Simulation summary

diffusion Monte Carlo on cohesion (with LDA's fixed nodes) run on Ba(BrO3)2 [No. 15] finished: atomisation energy per atom calculated with diffusion QMC = 3.01 eV/atom
OFR2 run on Au2TiAl [No. 225] finished: bulk modulus = 160 GPa
r2SCAN run on CaPd3Si2 [No. 12], (11-3) slab finished: work function = 4.2 eV
OFR2 run on Fe2TiGa [No. 225] finished: volume per atom = 12 Å3/atom; vs measured: volume 12.54 Å³/atom (diffraction)
HSE06 run on NdMgAsO [P4/nmm] (remark: 4f levels left out) finished: calculated energy gap = 1.9 eV
r2SCAN run on Ni3Cu13 [Amm2] finished: formation energy = 0.0 eV/atom
r2SCAN run on Al3Se [R-3m] finished: magnetization M = 0.0 μB/atom
derived from the RPA on the spins' coupling (on r2SCAN+U's orbitals) run on CuAuF5 [No. 2] finished: ΔE_RPA = E(FM) − E(lowest antiparallel order) = 35 meV per magnetic atom
r2SCAN+U+rVV10 run on TiF3 [No. 15] finished: volume per atom = 13 Å3/atom; vs measured: TiF3 (R-3c): volume 14.53 Å³/atom (diffraction)
diffusion Monte Carlo on cohesion (with LDA's fixed nodes) run on KGe2N3 [No. 36] finished: atomisation energy per atom calculated with diffusion QMC = 4.20 eV/atom
r2SCANh run on hexagonal FeInO3 finished: r2SCANh band gap = 2.57 eV, minimum direct gap minus fundamental gap from r2SCANh = 0.03 eV
r2SCAN run on chondrodite Mg5Si2O8F2 finished: formation energy = -3.2 eV/atom
r2SCAN+rVV10 run on KNaS2O7 [P-1] finished: modulus of rigidity (G) = 15 GPa, Young's modulus = 39 GPa
HSE06+D3 run on TiGeO3 [No. 148] finished: formation energy = -2.3 eV/atom
r2SCAN+U run on BaCoO2 [No. 152] finished: formation energy = -2.1 eV/atom
HSE06 run on MgMn8Si10O30 [P1] finished: calculated energy gap = 0.5 eV
r2SCAN run on Mn5Fe3 [No. 65] finished: maximum local magnetic moment = 3.67 μ_B, magnetic polarization J = 1.02 T, absolute spin polarisation at the Fermi level = 84 %
HSE06 run on CePtSb [No. 216] finished: calculated Eg^dir = 1.00 eV
r2SCAN run on LiMgAs [No. 216] finished: magnetization M = 0.0 μB/atom
PBEsol+DMFT at 600 K with a fixed double counting run on Zr3Cr2Ga6 [No. 59], double counting: fixed, bands: pbesol, kelvin: 600 finished: proportion of states on the magnetic ions at the poorer edge of the DMFT band gap, defined as 0 if the gap is absent or set by a broad band = 0.00 %
AFQMC on the volume (with the RPA's size correction) run on CdBeGe2N4 [No. 82] finished: bulk modulus from auxiliary-field quantum Monte Carlo = 184 GPa, AFQMC equilibrium volume = 11.13 Å3/atom, ΔV/V (AFQMC − DFT) = 0.2 %
r2SCAN run on Zr2Fe3Si [P63/mmc] finished: volume per atom = 15 Å3/atom
r2SCAN+rVV10 run on cadmoselite (CdSe) finished: density = 5.59 g/cc, E_compound − E_competing phases = -376 meV/atom, cohesive energy Ec = 2.74 eV/atom; vs measured: density 5.74 g/cm³ (300 K), cohesive energy 484 kJ/mol (heats of formation)
r2SCAN+rVV10 run on KNa2ScI6 [No. 146], (10-14) slab finished: surface energy σ = 0.2 J/m²
diffusion Monte Carlo on cohesion (with LDA's fixed nodes) run on Ba2Sr2As2O [No. 139] finished: atomisation energy per atom calculated with diffusion QMC = 4.05 eV/atom
HSE06 run on Cu2ZnSiTe2Se2 [No. 5] finished: bulk modulus calculated with the HSE06 hybrid functional = 58 GPa, shear modulus calculated with the HSE06 hybrid functional = 28 GPa, E (HSE06) = 72.3 GPa
r2SCAN+rVV10 run on Ba4BiAsO [No. 107] finished: formation energy = -1.8 eV/atom
r2SCAN run on Zr5Si3H [No. 193] finished: formation energy = -0.8 eV/atom
r2SCAN+rVV10 run on mullite-type Al5O6(BO3) finished: formation energy = -3.2 eV/atom
r2SCAN+rVV10 run on Sc5SbSe4 [R-3m] finished: formation energy = -1.7 eV/atom
r2SCAN run on YAl3N4 [Cm], (11-1) surface finished: surface energy σ = 1.4 J/m²
HSE06 run on MgCd2Se3 [No. 44] finished: calculated energy gap = 2.1 eV